Computed values

* Ca2NiN2 [I4/mmm], +3.6% shear strain between [001] and [110]: PBEsol+U+SOC net moment 0.00 μB per atom
* MnRb3Cl5 [I4/mcm]: DFT (r2SCAN) net moment 0.56 μB per atom
* Na2IrF6 [P-31m], +1% biaxial strain in the (0001) plane: r2SCAN+rVV10 net moment 0.11 μB per atom
* Cu3MoTi4 [P4/mmm], -1.6% uniaxial strain along [100]: DFT (r2SCAN) net moment 0.29 μB per atom
* Cu4NpO5 [I4/m]: PBEsol+SOC net moment 0.07 μB per atom
* CrSb3Se6S2 [C2/m]: vdW-DF2 net moment 0.16 μB per atom
* K2CuC2O6 [Fdd2], at 9 GPa: DFT (PBEsol) net moment 0.09 μB per atom
* ZnCo2Lu3 [P4/mmm]: BEEF-vdW net moment 0.11 μB per atom
* CoIr2 [C2/m]: DFT (r2SCAN) (remark: doubtful: two programs disagree under PBEsol) net moment 0.82 μB per atom
* GaInCr8 [P4/m]: DFT (PBEsol) net moment 0.00 μB per atom
* IrCr5 [P4/mmm], +3% biaxial strain in the (001) plane, other dimensions held: DFT (PBEsol) (remark: doubtful) net moment 0.34 μB per atom
* Co8Mn3FeGa4 [Pm-3m]: DFT (LDA) net moment 1.07 μB per atom
* SnPt6Cr [P4/mmm]: BLYP+SOC net moment 0.36 μB per atom
* Pd8Fe [I4/mmm], on the lattice of FeAu8: DFT (r2SCAN) net moment 0.71 μB per atom
* CoInPd4 [Pm]: DFT (LDA) net moment 0.37 μB per atom
* PtCr2WC [P4/mmm], -0.5% biaxial strain in the (001) plane: r2SCAN+rVV10 net moment 0.00 μB per atom
* ZnMnBa2O2SeS [P3m1], spins ferromagnetic: hybrid DFT (HSE06) net moment 0.62 μB per atom
* NiCoW2Nb4 [R-3m], -1% biaxial strain in the (0001) plane: DFT (r2SCAN) net moment 0.32 μB per atom
* MnMgSe2 [P4/mmm], at 10 GPa: r2SCAN+SOC (remark: not the ground state) net moment 1.20 μB per atom
* UAsTe [P4/nmm], +1.5% biaxial strain in the (001) plane: DFT (LDA) net moment 0.70 μB per atom [observed: unstrained UAsTe (I4/mmm): saturation moment per atom 0.43 μB (magnetization)]
* Heusler AlCo2Nb [Fm-3m], -0.5% uniaxial strain along [001]: DFT (r2SCAN) net moment 0.50 μB per atom [observed: unstrained AlCo2Nb (Fm-3m): saturation moment per atom 0.338 μB (at 4.2 or 5 K)]
* Co6Li2CdSi3 [Cmmm], on the lattice of Co6Zn2CdSi3: HISS net moment 0.55 μB per atom
* TiMnTe8 [P422]: DFT (LDA) net moment 0.31 μB per atom
* PdPt2Co [P4/mmm], spins up-up-down-down: DFT (PBEsol) net moment 0.00 μB per atom